Calculated properties

Task: estimate the TPSS result for Sr$_2$ZrSnO$_6$ (P4/mmm) (remark: doubtful: it includes the strain energy of another functional's geometry).
Answer: E$_{form}$ -2.8 eV per atom

Task: estimate the PBE+D3 result for ordered In$_{0.25}$Ga$_{0.75}$S (P3m1).
Answer: E$_{form}$ -0.7 eV per atom

Q: What does DFT-PBE give for Mg2In2O5 (C2/m)?
A: The E$_{form}$ is -2.0 eV per atom.

Q: What does PBE+U give for NbNi5O8 (C2/m)?
A: The E$_{form}$ is -1.6 eV per atom.

Q: What does DFT-PBE give for Ga$_{13}$Ge$_2$ (R$\bar{3}$m)?
A: The E$_{form}$ is 0.1 eV per atom.

Task: estimate the DFT-PBEsol result for Ta4Co7Ge6 (Im-3m).
Answer: E$_{form}$ -0.4 eV per atom

Task: estimate the DFT (LDA) result for AlPN2 (Pmma) (remark: doubtful: it includes the strain energy of another functional's geometry).
Answer: E$_{form}$ -0.4 eV per atom

Task: estimate the DFT-PBEsol result for L12 Pt3Zn (Pm-3m).
Answer: E$_{form}$ -0.3 eV per atom

Task: estimate the DFT-PBE result for Ta5NbN6 (Imm2).
Answer: E$_{form}$ -1.2 eV per atom

Task: estimate the DFT-r2SCAN result for Fe3Co (R-3m) (remark: doubtful: it includes the strain energy of another functional's geometry).
Answer: E$_{form}$ 0.0 eV per atom

Q: What does DFT-PBE give for RbAgCuBr$_4$ (P4/nmm) (remark: doubtful: it includes the strain energy of another functional's geometry)?
A: The E$_{form}$ is -0.7 eV per atom.

Task: estimate the PBE+D3(BJ) result for ZrSSe (P3m1).
Answer: E$_{form}$ -1.5 eV per atom

Task: estimate the DFT (LDA) result for AgZr$_2$ (Cmcm) (remark: doubtful: it includes the strain energy of another functional's geometry).
Answer: E$_{form}$ 0.0 eV per atom

Task: estimate the vdW-DF-cx result for CuGeO$_2$ (P4/nmm).
Answer: E$_{form}$ -0.8 eV per atom

Task: estimate the DFT-PBE result for LiFePO$_4$ (R$\bar{3}$) (remark: not the ground state).
Answer: E$_{form}$ -1.9 eV per atom
When LiFePO4 (triphylite, Pnma) is measured, the formation enthalpy is -2.393 eV/atom (298 K).

Task: estimate the MACE-MPA-0 (machine-learned potential) result for GeSe2 (P42/nmc) (remark: doubtful: it includes the strain energy of another functional's geometry).
Answer: E$_{form}$ -0.2 eV per atom
Experimentally, GeSe2 (P21/c) has a formation enthalpy of -102 kJ/mol (by combustion calorimetry in fluorine).

Q: What does DFT-PBEsol give for RhAl3 (R-3m)?
A: The E$_{form}$ is -0.4 eV per atom.

Task: estimate the PET-MAD-S 1.6 (machine-learned potential) result for Cl12 Cs3 In2 Li2 Rb1 (R3m, No. 160).
Answer: E$_{form}$ -2.0 eV per atom

Task: estimate the DFT (LDA) result for corundum-type In$_2$O$_3$ (R$\bar{3}$c) (remark: doubtful: it includes the strain energy of another functional's geometry).
Answer: E$_{form}$ -1.9 eV per atom
Measurements on it find a formation enthalpy of -925.92 kJ/mol, or -1.9193 eV/atom (α, 298 K).

Task: estimate the PET-OMat-S (machine-learned potential) result for ordered Nb$_{0.5}$Ta$_{0.5}$ (Pm$\bar{3}$m).
Answer: E$_{form}$ 0.0 eV per atom

Q: What does DFT-PBE give for Ru$_3$IrCo$_3$ (P3m1)?
A: The E$_{form}$ is 0.1 eV per atom.

Task: estimate the DFT (LDA) result for C15 RbBi$_2$.
Answer: E$_{form}$ -0.4 eV per atom

Q: What does DFT-PBEsol give for HfZr$_2$WC$_4$ (Cm)?
A: The E$_{form}$ is -0.7 eV per atom.

Q: What does r²SCAN+rVV10 give for AgMo$_3$ (Pm$\bar{3}$m)?
A: The E$_{form}$ is 0.4 eV per atom.

Task: estimate the DFT-PBE result for TaCrN2 (Imm2).
Answer: E$_{form}$ -0.8 eV per atom

Task: estimate the DFT-PBEsol result for wurtzite GaSb.
Answer: E$_{form}$ -0.1 eV per atom
As measured, GaSb (F-43m) has a formation enthalpy of -43.9 kJ/mol, or -0.227 eV/atom (298 K).

Task: estimate the DFT-r2SCAN result for Al8C3Sn3 (C2/m) (remark: doubtful: it includes the strain energy of another functional's geometry).
Answer: E$_{form}$ 0.2 eV per atom

Q: What does DFT-PBEsol give for tetragonal rutile SnO$_2$?
A: The E$_{form}$ is -1.5 eV per atom.
Experimentally, it has a formation enthalpy of -138.8 kcal/mol, or -2.006 eV/atom (rutile).

Task: estimate the DFT-PBEsol result for a freestanding sheet of SnGeIn$_4$Te$_8$ (remark: doubtful: it includes the strain energy of another functional's geometry).
Answer: E$_{form}$ -0.2 eV per atom

Task: estimate the PET-OMAD-S (machine-learned potential) result for ordered Ge$_{2.5}$Si$_{0.5}$N$_4$ (R$\bar{3}$m).
Answer: E$_{form}$ -0.3 eV per atom

Q: What does DFT-PBEsol give for Al4HfTaC5 (R3m)?
A: The E$_{form}$ is -0.4 eV per atom.

Q: What does MACE-MPA-0 (machine-learned potential) give for Ti$_3$SnO$_8$ (Immm)?
A: The E$_{form}$ is -2.8 eV per atom.